Calculations on monoclinic Ta₂NbCN₂ (Pm) (+3% equibiaxial strain in (100)) with PBE yield a computed bandgap energy of 0.00 eV.
With HSE06@PBE, we obtain for cubic K₂NbBiO₆ (Fm3̄m) a computed bandgap energy of 2.14 eV.
Calculations on IrCoSi2 (Pmc21) with r2SCAN yield a computed bandgap energy of 0.00 eV.
Calculations on Cd3ZnS4 (Cmmm) with BLYP (remark: doubtful: the gap is so narrow that the bands may be crossed or inverted) yield a computed bandgap energy of 0.14 eV.
Calculations on monoclinic ordered Zr₀.₅Ti₀.₅O₂ (P2₁) with HSE06 yield a computed bandgap energy of 4.13 eV. Experiment gives Zr0.5Ti0.5O2 (alloy, Pbcn) a band gap of 3.65 eV (diffuse reflectance at room temperature).
With LDA, we obtain for monoclinic AuAg₇InGa (Pm) a computed bandgap energy of 0.00 eV.
Calculations on β-Ge3N4 (P63/m) (started as P63/m) with PBE yield a computed bandgap energy of 2.19 eV.
Calculations on a sheet of GeBiSbTe4 with HSE06 yield a computed bandgap energy of 0.61 eV.
Calculations on rhombohedral Zn₅Pb (R32) with revPBE yield a computed bandgap energy of 0.00 eV.
With GFN1-xTB (tight binding), we obtain for monoclinic VMo₃S₆Se₂ (Pm) (at the lattice parameters of TaMo₃S₆Se₂) a computed bandgap energy of 0.00 eV.
With PBEsol, we obtain for SnBi (I-4m2) (+1.2% biaxial strain in the (100) plane) a computed bandgap energy of 0.00 eV.
With PBE, we obtain for orthorhombic W₂MoO₉ (Cmmm) (shear strain of +2.25% between the [001] and [100] directions) a computed bandgap energy of 0.17 eV.